Simulation summary

r2SCAN gives Nb5Si2Sb [I4/mcm] a cell volume per atom of 17.1 Å³ per atom.

r2SCAN gives SrZn3Al4 intermetallic [P4/mmm] a cell volume per atom of 19.2 Å³ per atom.

r2SCAN predicts that ordered Mg0.5Zn0.5Ag [Fm-3m] has a cell volume per atom of 16.6 Å³ per atom. As measured, Mg0.5Zn0.5Ag (Fm-3m) has a volume of 16.78 Å³/atom (diffraction).

r2SCAN gives PbPd(BO3)2 [R-3] a cell volume per atom of 11.6 Å³ per atom.

r2SCAN predicts that KAgZrSeS2 [P21/m] has a cell volume per atom of 24.4 Å³ per atom.

r2SCAN gives the bismuth zinc fluoride BiZnF5 [C2/c] a cell volume per atom of 15.4 Å³ per atom.

r2SCAN predicts that Sc2CuZn intermetallic [P4/mmm] has a cell volume per atom of 17.7 Å³ per atom.

r2SCAN+rVV10 gives the thallium strontium bromide Tl5Sr3Br12 [P-62m] a cell volume per atom of 34.2 Å³ per atom.

r2SCAN+rVV10 gives the lead magnesium bromide Pb2MgBr6 [C2/m] a cell volume per atom of 29.7 Å³ per atom.

r2SCAN+rVV10 predicts that the sodium erbium yttrium selenide Na4ErY3Se8 [R-3m] has a cell volume per atom of 25.0 Å³ per atom.

r2SCAN predicts that Ba4AgAu3 [Pmm2] has a cell volume per atom of 34.3 Å³ per atom.

r2SCAN+U predicts that the manganese chromium titanium oxide MnCrTiO6 [P42nm] has a cell volume per atom of 9.7 Å³ per atom.